Simulation summary

EAM (force field) gives PtCuAl3 (space group P3m1) (-1% biaxial strain in the (0001) plane) (remark: doubtful: it relaxed to a cell whose proportions differ from the given one's by over 8%; without LO-TO splitting) a top zone-centre optical mode of 340 cm-1.
PET-OMat-S (machine-learned potential) gives FeCuSi4 (space group R-3m) (remark: without LO-TO splitting) a top zone-centre optical mode of 373 cm-1.
PET-OMat-S (machine-learned potential) predicts that AlCu (space group P4/mmm) (-1.5% uniaxial strain along [110]) (remark: without LO-TO splitting) has a top zone-centre optical mode of 260 cm-1.
GFN1-xTB (tight binding) predicts that B2NP (space group P-6m2) (remark: doubtful: it relaxed to a cell whose proportions differ from the given one's by over 8%; without LO-TO splitting) has a top zone-centre optical mode of 1363 cm-1.
MACE-MPA-0 (machine-learned potential) gives rock-salt SnSb (space group Fm-3m) (+1% uniaxial strain along [001]) (remark: without LO-TO splitting) a top zone-centre optical mode of 60 cm-1.
DFT (PBEsol) predicts that L12 MnNi3 (space group Pm-3m) (remark: without LO-TO splitting) has a top zone-centre optical mode of 300 cm-1.
MACE-MPA-0 (machine-learned potential) predicts that a sheet of HfS2 (+3% uniaxial strain in its plane, at right angles to a shortest lattice vector) (remark: without LO-TO splitting) has a top zone-centre optical mode of 316 cm-1.
PET-OMat-S (machine-learned potential) predicts that Sr2TiMnO6 (space group P4/mmm) (remark: not the ground state; without LO-TO splitting) has a top zone-centre optical mode of 656 cm-1.
Vashishta (force field) predicts that zinc-blende InP (space group F-43m) (+3.6% shear strain between [110] and [001]) (remark: without LO-TO splitting) has a top zone-centre optical mode of 323 cm-1. Experimentally, unstrained InP (zinc blende (B3), F-43m) has a highest zone-centre phonon of 306.9 cm⁻¹ (confocal micro-Raman).
PET-OMAD-S (machine-learned potential) gives HfSi (space group Pnma) (on the lattice of TiSi) (remark: without LO-TO splitting) a top zone-centre optical mode of 516 cm-1.
DFT (PBEsol) predicts that Cs3NbO8 (space group I-42m) (remark: without LO-TO splitting) has a top zone-centre optical mode of 910 cm-1. As measured, it has a highest zone-centre phonon of 835 cm⁻¹ (powder, room-temperature Raman).
MACE-MPA-0 (machine-learned potential) gives Ta2S5 (space group Pmmn) (remark: doubtful: it relaxed to a cell whose proportions differ from the given one's by over 8%; without LO-TO splitting) a top zone-centre optical mode of 498 cm-1.
SevenNet-l3i5 (machine-learned potential) gives B2 ScRu (+1.5% uniaxial strain along [110]) (remark: without LO-TO splitting) a top zone-centre optical mode of 185 cm-1.
DFT (PBE) predicts that KNaSbNbO6 (space group F-43m) (+3% biaxial strain in the (110) plane) (remark: without LO-TO splitting) has a top zone-centre optical mode of 793 cm-1.
DFT (PBEsol) predicts that ScCuOTe (space group Pmm2) (remark: without LO-TO splitting) has a top zone-centre optical mode of 437 cm-1.
PET-OMat-S (machine-learned potential) predicts that GaB2As3 (space group Imm2) (+1% biaxial strain in the (001) plane) (remark: without LO-TO splitting) has a top zone-centre optical mode of 612 cm-1.
SevenNet-0 (machine-learned potential) predicts that Au3Cu5Sn8 (space group P-3m1) (remark: without LO-TO splitting) has a top zone-centre optical mode of 200 cm-1.
DFT (PBE) gives Cs2CuAlI6 (space group Fm-3m) (remark: without LO-TO splitting) a top zone-centre optical mode of 189 cm-1.
r2SCAN+rVV10 gives Ta2O5 (space group P2_1/m) (remark: doubtful: it relaxed to a cell whose proportions differ from the given one's by over 8%; without LO-TO splitting) a top zone-centre optical mode of 945 cm-1.
revPBE gives rock-salt InN (remark: without LO-TO splitting) a top zone-centre optical mode of 239 cm-1. As measured, InN (F-43m) has a highest zone-centre phonon of 457 cm⁻¹ (film, Raman scattering).
PET-OMat-S (machine-learned potential) predicts that Co3Ni5Si3Ge (space group Pm) (remark: without LO-TO splitting) has a top zone-centre optical mode of 387 cm-1.
r2SCAN meta-GGA predicts that WS3 (space group Pm-3m) (+1.2% biaxial strain in the (111) plane) (remark: without LO-TO splitting) has a top zone-centre optical mode of 351 cm-1.
DFT (PBE) predicts that ordered Si0.5Sn0.5 (space group R-3m) (+2% biaxial strain in the (11-20) plane, other dimensions held) (remark: without LO-TO splitting) has a top zone-centre optical mode of 409 cm-1.
DFT (PBE) gives a two-dimensional crystal of GeSe (-3% biaxial strain in its plane) (remark: without LO-TO splitting) a top zone-centre optical mode of 223 cm-1.
PET-OMat-S (machine-learned potential) predicts that ZnCd2S2Se (space group P3m1) (remark: without LO-TO splitting) has a top zone-centre optical mode of 301 cm-1.
DFT (PBE) gives Na3As-type Na3Sb (remark: without LO-TO splitting) a top zone-centre optical mode of 208 cm-1.
EDIP (force field) gives hexagonal diamond Si (+3% biaxial strain in the (0001) plane) (remark: without LO-TO splitting) a top zone-centre optical mode of 625 cm-1. Measurements on unstrained Si (4-layer polytype, P63/mmc) find a highest zone-centre phonon of 516 cm⁻¹ (powder, Raman at room temperature).
DFT (PBEsol) predicts that Ca3MnO4 (space group P4/mmm) (remark: not the ground state; without LO-TO splitting) has a top zone-centre optical mode of 544 cm-1.
PET-OMat-S+D3(BJ) (machine-learned potential) gives Mg2AsI (space group R3m) (remark: without LO-TO splitting) a top zone-centre optical mode of 350 cm-1.
r2SCAN meta-GGA predicts that MgGeN2 (space group R3m) (remark: without LO-TO splitting) has a top zone-centre optical mode of 837 cm-1.
DFT (PBEsol) gives Li3N (space group P6/mmm) (+1% biaxial strain in the (0001) plane, other dimensions held) (remark: without LO-TO splitting) a top zone-centre optical mode of 688 cm-1.
PET-OMat-S (machine-learned potential) predicts that Ru11Rh (space group Amm2) (remark: without LO-TO splitting) has a top zone-centre optical mode of 259 cm-1.